Computed values

Q: What does PBE give for rhombohedral CrV3O6 (R3)?
A: The net moment is 0.1 μB per atom.

Measurements on Fe3Al (Fm-3m) find a saturation moment per atom of 1.3 μB.
Q: What does PBEsol give for L12 Fe3Al?
A: The net moment is 1.7 μB per atom.

Task: estimate the PBE result for monoclinic LaTiFe4Si4 (C2/m).
Answer: net moment 0.0 μB per atom

Q: What does PBEsol give for tetragonal Ca2HfMnBi4 (P-4m2) (+1.5% isotropic strain within the (001) plane)?
A: The net moment is 0.4 μB per atom.

Q: What does LDA give for Cu2CoSnS4 (Fmm2) (+2% uniaxial strain along [010])?
A: The net moment is 0.0 μB per atom.

Q: What does rSCAN give for trigonal Co2Ag2AlAs (P3m1) (remark: doubtful)?
A: The net moment is 0.4 μB per atom.

In the lab, unstrained CrSb2 (I4/mcm) shows a saturation moment per atom of 0.4 μB (saturation moment).
Task: estimate the LDA result for orthorhombic CrSb2 (Fdd2) (+1.5% isotropic strain within the (010) plane).
Answer: net moment 0.0 μB per atom

Task: estimate the PBE result for tetragonal LiVO2 (I4_1/amd) (-1.2% strain applied along the [110] axis).
Answer: net moment 0.0 μB per atom

Experiment gives unstrained Ni0.75Pd0.25 (alloy, Fm-3m) a saturation moment per atom of 0.59 μB.
Task: estimate the PBE result for orthorhombic PdNi3 (Cmmm) (-1% strain applied along the [001] axis).
Answer: net moment 0.6 μB per atom

As measured, NiFe (alloy, Fm-3m) has a saturation moment per atom of 1.64 μB (magnetic induction).
Task: estimate the r²SCAN result for tetrataenite (NiFe).
Answer: net moment 1.8 μB per atom

Q: What does LAK give for trigonal LaScMn2O6 (P-3m1)?
A: The net moment is 0.8 μB per atom.

Q: What does r²SCAN give for VSSe (P-6m2)?
A: The net moment is 0.3 μB per atom.

Q: What does PBEsol give for monoclinic RuCoSi2 (P2_1) (+3.6% [010]/[100] shear strain)?
A: The net moment is 0.2 μB per atom.

Task: estimate the PW91 result for monoclinic WTi2VO8 (C2/m) (+1% isotropic strain within the (010) plane).
Answer: net moment 0.2 μB per atom

Task: estimate the r²SCAN result for tetragonal BaRu2Sb2S (P4/mmm).
Answer: net moment 0.3 μB per atom

When Fe1.5Co1.5Si (alloy, Fm-3m) is measured, the saturation moment per atom is 1.405 μB (1.8 K, SQUID magnetometry).
Q: What does LDA give for rhombohedral Fe3Co3Si2 (R3m)?
A: The net moment is 1.2 μB per atom.

Task: estimate the HSE06 result for orthorhombic HfTiV2O8 (Imm2) ((001)-plane biaxial strain: +1.6%, cell clamped out of plane).
Answer: net moment 0.2 μB per atom

Q: What does LDA give for hexagonal AlVTe4 (P-6m2) (constrained to the GaVTe4 lattice)?
A: The net moment is 0.1 μB per atom.

Q: What does PBEsol give for RuCo2 (I4/mcm)?
A: The net moment is 1.0 μB per atom.

Q: What does SCAN give for SrCaRu2O6 (P4/mmm)?
A: The net moment is 0.4 μB per atom.

Q: What does HSEsol give for an ultrathin sheet of WV2MoO10?
A: The net moment is 0.1 μB per atom.

Task: estimate the PBE result for cubic CoPb2TeO6 (remark: not the ground state).
Answer: net moment 0.3 μB per atom

Task: estimate the PBEsol result for hexagonal MnTe (P6_3/mmc) (at p = 0.5 GPa).
Answer: net moment 0.0 μB per atom

Q: What does vdW-DF-cx give for tetragonal NaMnBi (P4/nmm) ((110)-plane biaxial strain: +1.5%, cell clamped out of plane)?
A: The net moment is 0.0 μB per atom.

In the lab, BaRuO3 (3C cubic perovskite, Pm-3m) at ambient pressure shows a saturation moment per atom of 0.16 μB.
Task: estimate the HSEsol result for cubic perovskite BaRuO3 (Pm-3m) (at 2 GPa) (remark: doubtful).
Answer: net moment 0.4 μB per atom

Task: estimate the mBJ result for tetragonal Sr2NiWO6.
Answer: net moment 0.2 μB per atom

Task: estimate the PBEsol result for orthorhombic FeTe (Cmcm) (constrained to the VTe lattice).
Answer: net moment 0.0 μB per atom

Task: estimate the PBEsol result for tetragonal MnCo6Pt (P4/mmm) (+2% strain applied along the [110] axis) (remark: doubtful).
Answer: net moment 0.7 μB per atom

Q: What does PBE give for monoclinic FeCoW2O8 (P2) ((001)-plane biaxial strain: +3%, cell clamped out of plane)?
A: The net moment is 0.6 μB per atom.

Q: What does PBE+U give for VFeF6 (P42/mcm)?
A: The net moment is 0.4 μB per atom.

Q: What does PBEsol give for orthorhombic Fe2PtPdNi4 (Pmmm)?
A: The net moment is 1.2 μB per atom.

Q: What does PBE give for CuCo (P-3m1)?
A: The net moment is 0.0 μB per atom.